{"compound": "Mn₂CoIn", "space_group": "F4̄3m", "system": "+3.6% biaxial strain in the (001) plane, other dimensions held", "method": "DFT (PBEsol)", "remark": "doubtful", "net magnetic moment [μB per atom]": 0.40, "experimental value": "unstrained Mn2CoIn (F-43m): saturation moment per atom 0.475 μB (polycrystal, 5 K, SQUID)"}
{"compound": "V₂TiWS₈", "space_group": "Pmm2", "method": "HSE06+D3(BJ)", "volume [Å³ per atom]": 16.8}
{"compound": "C₁₂H₁₂N₂S₂", "space_group": "P1̄", "system": "at 3 GPa", "method": "rVV10", "volume [Å³ per atom]": 8.8}
{"compound": "RaNi2Bi2", "space_group": "I4/mmm", "method": "DFT (PBEsol)", "volume [Å³ per atom]": 24.9}